Ag₃Br₂Cl₄ [C2/m, No. 12] / r2SCAN+rVV10 / V/N 25.2 Å³ per atom
Li2CeSe2S [Cmmm] / r2SCAN / V/N 23.9 Å³ per atom
HNdOSe [P2₁/m, No. 11] / r2SCAN / V/N 18.6 Å³ per atom
Ca₃N₃W [Cmcm, No. 63] / r2SCAN / V/N 16.5 Å³ per atom
Ga₉Ir₃Y₂ [Cmcm, No. 63] / r2SCAN / V/N 16.5 Å³ per atom
Cu₂GaSc₃ [P4/mmm, No. 123] / r2SCAN / V/N 17.5 Å³ per atom
Ag₃Au₁₂Sn [P4/mmm, No. 123] / r2SCAN / V/N 17.8 Å³ per atom
CrF₂FeO₂ [Pmm2, No. 25] / r2SCAN+U+rVV10 / V/N 10.9 Å³ per atom
AmMo₂NaO₈ [I4̄, No. 82] / r2SCAN / V/N 13.2 Å³ per atom
CoPt₂ [Cm, No. 8] / r2SCAN / V/N 14.2 Å³ per atom
Br₆Cu₂K₂Na [C2/m, No. 12] / r2SCAN+rVV10 / V/N 30.2 Å³ per atom
N₃WY [R3c, No. 161] / r2SCAN / V/N 12.2 Å³ per atom
PaRb₂Te₆Y₂ [C2/m, No. 12] / r2SCAN+rVV10 / V/N 39.9 Å³ per atom
C₁₄H₁₂Cl₆Si₂ [P1̄, No. 2] / r2SCAN+rVV10 / V/N 13.0 Å³ per atom; vs expt.: volume = 13.78 Å³/atom (293 K, diffraction)
Al₅Au₃La₂ [Ibam, No. 72] / r2SCAN / V/N 20.8 Å³ per atom
AgBiLaO [P4/nmm, No. 129] / r2SCAN / V/N 23.5 Å³ per atom